Q: What does DFT-LDA give for MgGeAs2 in I-42d?
A: The mean atomic volume is 23.9 Å^3/atom.

Q: What does B1WC give for As2 Ga4 N1 Sb1 in I-42m, #121?
A: The mean atomic volume is 19.9 Å^3/atom.

Q: What does vdW-DF2 give for Ca1 F6 Ge1 in R-3, #148?
A: The mean atomic volume is 14.6 Å^3/atom.

Task: estimate the DFT-LDA result for Mo1 Zn4 Zr1 in F-43m, #216 (-0.5% (111) biaxial strain).
Answer: mean atomic volume 14.2 Å^3/atom

Q: What does HSE06+D3(BJ) give for GeAs in C2/m?
A: The mean atomic volume is 22.8 Å^3/atom.

Task: estimate the r²SCAN result for Al1 Ti3 W2 in P4/mmm, #123.
Answer: mean atomic volume 16.1 Å^3/atom

Q: What does SevenNet-0 (machine-learned potential) give for strontium hexafluoroplumbate in Fm-3m, #225?
A: The mean atomic volume is 23.5 Å^3/atom.
In experiments on SrPbF6 (P42/mmc), the volume is 15.20 Å³/atom (diffraction).

Task: estimate the HSE result for Sn5GeC4 in Imm2.
Answer: mean atomic volume 17.9 Å^3/atom